DFT results

FeSi in Pm-3m, no. 221, Ta<sub>Fe</sub> defect, 1 in 16 by HSE06 → electronic density of states near the Fermi level (within about 0.4 eV) 0.174 states/eV per atom
α-Ga<sub>2</sub>O<sub>3</sub>, Be<sub>Ga</sub> defect, 1 in 16 by EV93 → total magnetic moment per cell 0.996 μ_B, maximum atom-resolved spin moment 0.166 μ_B
Ti2ZnO in Cmcm, (001) surface, 8.2 Å film by HSE06 (remark: doubtful: it includes the strain energy of another functional's geometry) → specific surface energy 1.36 J/m²
Cd<sub>2</sub>Zn<sub>2</sub>S<sub>3</sub>Te in R3m, no. 160 by PBEsol → G<sub>Hill</sub> 18.24 GPa, modulus of elasticity (Hill average) 49.58 GPa, C<sub>11</sub> 85.60 GPa, C<sub>12</sub> 42.84 GPa, C<sub>13</sub> 40.07 GPa, C<sub>33</sub> 114.0 GPa
cinnabar (HgS) in P3<sub>2</sub>21, no. 154, Pd<sub>Hg</sub> defect, 1 in 12 by r²SCAN+rVV10 → computed largest eigenvalue gap in the neighborhood of the Fermi level 0.641 eV, computed E<sub>gap</sub> (HOMO-LUMO) 0.641 eV; vs measured: undoped HgS (P3121): band gap 2.1 eV (red form)
TiNi<sub>2</sub>(10-10) slab in P6<sub>3</sub>/mmc, no. 194, 12.2 Å film by PBEsol → work function Φ 4.22 eV
InGa<sub>5</sub>N<sub>5</sub>Sb in P3m1, no. 156, V<sub>Ga</sub><sup>0</sup> defect (site 5 of 5), 36-atom cell, from the pure elements by LDA (remark: doubtful: it includes the strain energy of another functional's geometry) → ΔE<sub>f</sub> 5.84 eV
hexagonal TaB<sub>2</sub>(11-20) slab, 6.2 Å film by PBEsol → work function Φ 4.88 eV; vs measured: TaB2 (P6/mmm): work function 4.06 eV (extrapolated to 0 K from linear high-temperature dependence)
LaAuO<sub>3</sub>(100) slab in P2<sub>1</sub>/m, no. 11, 11.4 Å film by HSE06 → computed E<sub>g</sub> 3.32 eV
LiNbO3-type ZnSnO3 in R3c, Re substituting for Zn, 1 in 8 by r²SCAN (remark: doubtful) → energy of substitution 3.99 eV
La<sub>2</sub>NiCuGe<sub>2</sub> in P-6m2, no. 187 by HISS+SOC → electronic density of states near the Fermi level (within about 0.2 eV) 0.274 states/eV per atom
RbKAuSb in P21/m, neutral Rb vacancy, 32-atom cell by HSE06 → computed largest eigenvalue gap in the neighborhood of the Fermi level 1.233 eV, computed E<sub>gap</sub> (HOMO-LUMO) 0.027 eV, total magnetic moment per cell 1 μ_B
two-layer pseudowollastonite (CaSiO<sub>3</sub>) in C2/c, no. 15, Mg<sub>Ca</sub> defect (site 2 of 2), 1 in 6 by r²SCAN+D3(BJ) → computed largest eigenvalue gap in the neighborhood of the Fermi level 5.386 eV, computed E<sub>gap</sub> (HOMO-LUMO) 5.386 eV
AgAlO2 in Pna21, Co substituting for Ag, 1 in 8 by HSE06 (remark: doubtful: the moment doesn't fit the electron count, so bands are partly filled on this k-mesh) → computed largest eigenvalue gap in the neighborhood of the Fermi level 1.984 eV, computed E<sub>gap</sub> (HOMO-LUMO) 0.000 eV, total magnetic moment per cell 2.499 μ_B, maximum atom-resolved spin moment 2.708 μ_B; vs measured: undoped AgAlO2 (orthorhombic β, Pna21): band gap 2.95 eV
Fe<sub>2</sub>Si(101) slab in P4/mmm, no. 123, 10.5 Å film by r²SCAN (remark: doubtful: it includes the strain energy of another functional's geometry) → specific surface energy 2.57 J/m²
MgGa<sub>2</sub>SiN<sub>4</sub> in I-42m, no. 121, Cd<sub>Ga</sub> defect, 1 in 10 by PBEsol → energy of substitution 3.70 eV
Nb5Si3 in Fmmm, In substituting for Si (site 3 of 3), 1 in 12 by PBEsol → electronic density of states near the Fermi level (within about 0.4 eV) 0.409 states/eV per atom
Mg<sub>2</sub>YAg in Cmcm, no. 63, Y<sub>Mg</sub><sup>0</sup> defect, 32-atom cell, from the pure elements by SevenNet-l3i5 (machine-learned potential) (remark: doubtful: it relaxed to a cell whose proportions differ from the given one's by over 8%) → ΔE<sub>f</sub> 0.41 eV
In<sub>2</sub>AlAs<sub>2</sub>Sb(100) slab in I-4m2, no. 119, 8.6 Å film by SCAN+rVV10 → computed E<sub>g</sub> 0.87 eV
Ca2Pd2Cu in Immm, (100) surface, 6.4 Å film by HISS → work function Φ 3.27 eV
SbS<sub>2</sub> in C2/m, no. 12 by evGW0@PBEsol → computed direct gap E<sub>g</sub>,dir 1.292 eV
Ga<sub>2</sub>AlN<sub>3</sub> in Pm, no. 6 by HSE12 → computed largest eigenvalue gap in the neighborhood of the Fermi level 4.111 eV, computed E<sub>gap</sub> (HOMO-LUMO) 4.111 eV; vs measured: Ga2AlN3 (alloy, P63mc): band gap 4.09 eV (film, photoluminescence peak)
SrIrRh2Ga4 in R-3m, Ba substituting for Sr, 1 in 4 by HSE06 → energy of substitution 0.14 eV
IrGaGe<sub>2</sub>(010) slab in Cmcm, no. 63, 12.8 Å film by HSE06 → work function Φ 4.62 eV
Cu<sub>2</sub>SnSSe<sub>2</sub>(110) slab in Cmc2<sub>1</sub>, no. 36, 11.8 Å film by r²SCAN+D3(BJ)-ATM → CBM depth below vacuum 4.77 eV
NiCuIn<sub>4</sub>(101) slab in P4/mmm, no. 123, 14.3 Å film by HSE06 → computed E<sub>g</sub> 0.00 eV
Ti<sub>2</sub>VC(11-20) slab in P6<sub>3</sub>/mmc, no. 194, 4.4 Å film by r²SCAN+rVV10 → work function Φ 3.52 eV
TlGeSbBr<sub>6</sub>(11-20) slab in P312, no. 149, 10.7 Å film by r²SCAN → CBM depth below vacuum 4.00 eV
La2Cu4AlSn3 in P-4m2, neutral Cu vacancy (site 2 of 3), 30-atom cell, from the pure elements by MACE-MPA-0 (machine-learned potential) → ΔE<sub>f</sub> 0.57 eV
Cs2ReFBr5 in I4mm, neutral Cs vacancy, 36-atom cell by r²SCAN (remark: not the ground state) → average displacement of first-nearest-neighbor atoms away from the defect site 0.058 Å, maximum displacement of a host atom from its unrelaxed position 0.218 Å
CaMgZn2Al2 in P-3m1, neutral Zn vacancy, 36-atom cell, from the pure elements by HSE06 (remark: doubtful: it includes the strain energy of another functional's geometry) → ΔE<sub>f</sub> 1.13 eV
LaIr<sub>2</sub>Al<sub>2</sub> in P4/nmm, no. 129 by PET-OMat-S (machine-learned potential) → lowest zone-centre optic mode frequency (negative when imaginary) 41.84 cm⁻¹